First-principles data

θ-tantalum mononitride, at 6 GPa; DFT-PBE; volume 10.8 Å³/atom; vs expt.: TaN (P-6m2) at ambient pressure: volume 10.78 Å³/atom (diffraction)
AlB2-type magnesium diboride; DFT-PBEsol; elastic Debye temperature 1044 K; vs expt.: Debye temperature 750 K (AlB2 type, calorimetric, specific heat)
lithium antimonide in Fm3̄m, no. 225, -0.75% uniaxial strain along [111]; HSE06@PBE; calculated band gap 1.19 eV; vs expt.: unstrained Li3Sb (β, Fm-3m): band gap 1.25 eV
AlBP₂ in P3m1, no. 156; DFT-PBEsol (remark: doubtful); lattice thermal conductivity along the c axis at 300 K 47.71 W/(m K)
lanthanum hexaboride in Pm3̄m, no. 221; DFT-PBEsol; phonon-limited resistivity at 300 K 6.9 μΩ cm; vs expt.: resistivity 15 μΩ cm (simple cubic, CsCl-type, 293 K)
calcium fluoride in Fm3̄m, no. 225, -2% biaxial strain in the (001) plane; DFT-PBEsol; mean electron effective mass 0.55 m_e
zinc-blende beryllium selenide in F4̄3m, no. 216; PET-OMAD-S+D3(BJ) (machine-learned potential); mean lattice thermal conductivity at 300 K 121.4 W/(m K); mean lattice thermal conductivity at 300 K with a single isotope of each element 264.9 W/(m K)
cubic nickel diarsenide; DFT-PBEsol; density 7.403 g/cm³; mean distance to the nearest neighbour 2.373 Å; lattice constant a 5.720 Å; mean distance from the Ni site to its 6 nearest neighbours 2.373 Å; vs expt.: density 7.24 g/cm³ (pyrite, 298 K), a = 5.77 Å (diffraction)
titanium diboride in P6/mmm, no. 191, on the lattice of MgB2; PET-OMAD-S (machine-learned potential); shear modulus (Hill average) 182.1 GPa; Young's modulus (Hill average) 398.3 GPa; elastic constant C11 509.6 GPa; elastic constant C12 57.92 GPa; elastic constant C13 21.82 GPa; elastic constant C33 302.7 GPa; vs expt.: TiB2 (P6/mmm): C12 49 GPa (by resonant ultrasound spectroscopy, on a single crystal); unstrained TiB2 (P6/mmm): shear modulus 230 GPa (300 K), Young's modulus 565 GPa (polycrystal, 293 K, evaluated trend of published measurements), C33 440 GPa (single crystal); unstrained TiB2 (hexagonal, P6/mmm): C11 690 GPa (single crystal, 298 K), C13 99 GPa
InGa2AlP4 in P-4m2; DFT-PBEsol (remark: without LO-TO splitting); highest zone-center phonon frequency 437 cm-1
ordered Sc₀.₅Al₀.₅N in R3m, no. 160, +1.6% uniaxial strain along [1-100]; DFT-PBEsol (remark: doubtful); mean electron effective mass 1.55 m_e
ordered In₀.₅Ga₀.₅P in P4/mmm, no. 123; DFT-PBE; density of states within about 0.2 eV of the Fermi level 0.578 states/eV per atom